| Formula | Symmetry | Case | Method | Cell volume per atom [A^3/atom] | measured |
|---|---|---|---|---|---|
| infinite-layer LaNiO2 | - | - | hybrid DFT (HSE06) | 13.2 | - |
| rhombohedral barium hexafluorosilicate (BaSiF6) | R-3m | under uniaxial strain of +1% in the [0001] direction | DFT (PBEsol) | 13.0 | unstrained BaSiF6 (R-3m): volume = 13.08 Å³/atom (diffraction) |
| monoclinic SnZn | C2/m | - | DFT (r2SCAN) | 21.7 | - |
| rhombohedral As6In7P | R3m | - | r²SCAN+D3(BJ)-ATM | 27.8 | - |
| tetragonal Cl2Cs2I2Sn | I4/mmm | ε_biax = -0.8% in the (100) plane | PET-OMAD-S+D3(BJ) (machine-learned potential) | 38.2 | - |
| monoclinic K2Na2O4Si | C2/m | - | DFT (r2SCAN) | 13.5 | - |
| rhombohedral tungsten disulfide | - | under uniaxial strain of +2.4% in the [1-100] direction | r²SCAN+D3(BJ) | 18.2 | unstrained WS2 (R3m): volume = 17.74 Å³/atom (diffraction) |
| trigonal CdHgMg2Te4 | P3m1 | ε_biax = -2% in the (0001) plane | WC | 33.0 | - |
| Zr2Ti2CoIrSi4 | C222 | - | DFT (r2SCAN) | 15.7 | - |
| chalcopyrite cadmium tin arsenide | - | under uniaxial strain of +3% in the [110] direction | hybrid DFT (HSE06) | 28.7 | - |
| Ti2CuB2 | Cmmm | - | PET-OMAD-S (machine-learned potential) | 10.6 | - |
| tetragonal CrCu2S4 | P-42m | ε_biax = -1% in the (001) plane | rVV10 | 20.2 | - |
| rhombohedral AsAt3 | R-3 | under an applied pressure of 1.5 GPa | HSE06+D3 | 36.7 | - |
| monoclinic AlB2GaP4 | Pm | ε_biax = -0.8% in the (100) plane | DFT (LDA) | 15.2 | - |
| tetragonal HfNbTa | I4mm | - | r²SCAN-L | 19.5 | - |
| orthorhombic Ca4MgSTe4 | Immm | - | SevenNet-l3i5+D3(BJ) (machine-learned potential) | 28.3 | - |
| rhombohedral Al5As4In2P3 | R3m | - | DFT (LDA) | 22.7 | - |
| AgHg2AlTe4 | I-42m | at 6 GPa | OFR2 | 29.1 | - |
| BaSrPt2Ge6 | Amm2 | -1% uniaxial strain along [001] | DFT (r2SCAN) | 21.1 | - |
| epsilon-titanium monoxide | - | ε_biax = -1.6% in the (10-10) plane | AM05+U | 10.4 | unstrained TiO (Fm-3m): volume = 9.89 Å³/atom (diffraction) |
| LaTaO4 | I41/a | +1.2% biaxial strain in the (001) plane | r²SCANh+SOC | 14.3 | unstrained LaTaO4 (Cmc21): volume = 13.70 Å³/atom (diffraction) |
| wurtzite GaP | P63mc | - | GFN1-xTB (tight binding) | 22.5 | GaP (F-43m): volume = 20.24 Å³/atom (diffraction) |
| L12 Rh3V | - | - | SCAN | 13.3 | volume = 13.66 Å³/atom (diffraction) |
| AlBP2 | P3m1 | -1% uniaxial strain along [11-20] | PBEsol+D3(BJ) | 15.3 | - |
| cubic AlLiRh2 | Fm-3m | - | DFT (r2SCAN) | 12.6 | - |
| orthorhombic Si3Sn | Pmmn | - | OFR2 | 23.1 | - |
| trigonal Co2SiZn2 | P-3m1 | - | r²SCAN-L | 12.9 | - |
| TaMo2WN4 | Amm2 | - | DFT (PBEsol) | 10.1 | - |
| orthorhombic Ge2SiSn | Pmm2 | under uniaxial strain of -1.6% in the [100] direction | hybrid DFT (HSE06) | 24.7 | - |
| cubic CaLa2Mg | Fm-3m | - | DFT (r2SCAN) | 35.0 | - |
| rhombohedral GeSiSn2 | R3m | - | MS1 | 28.1 | - |
| CdHgTe2 | P-4m2 | 3 + 3 superlattice | r²SCAN+D3(BJ)+SOC | 34.5 | - |